Compound & Symmetry & Case & expt. & Functional & Result \\
\hline
Mn2FeGaO6 & P1 & - & - & r2SCAN+U and HSE06 & ion-clamped dielectric constant 5.59; ionic part of the relative permittivity 10.3; optical refractive index 2.36; double refraction 0.201; electronic zero-frequency reflectivity R(0) 0.164; electronic polarizability 14.6 Å³ per formula unit \\
LaRh3 & R-3m & - & - & DFT (r2SCAN) & largest phonon frequency in the Brillouin zone 263 cm⁻¹; average phonon wavenumber 128 cm⁻¹; Debye temp. (from avg. phonon frequency) 246 K; width of the largest phonon bandgap 0 cm⁻¹; zero-point vibrational energy 23.8 meV atom⁻¹; constant-volume specific heat (Cv, 298 K) 0.215 J g⁻¹ K⁻¹ \\
KAs4O6(N3) & P6/mmm & holes & - & HSE06 with spin–orbit coupling & Seebeck coefficient S at T = 900 K and doping concentration 1e+18 cm⁻³ 769 μV/K; Seebeck coefficient S at T = 900 K and doping concentration 1e+19 cm⁻³ 571 μV/K; Seebeck coefficient S at T = 900 K and doping concentration 1e+20 cm⁻³ 372 μV/K; Seebeck coefficient S at T = 900 K and doping concentration 1e+21 cm⁻³ 171 μV/K \\
K2LiBO3 & C2 & - & volume = 13.66 Å³/atom (diffraction) & DFT (r2SCAN) & atomic volume 13.5 Å³/atom \\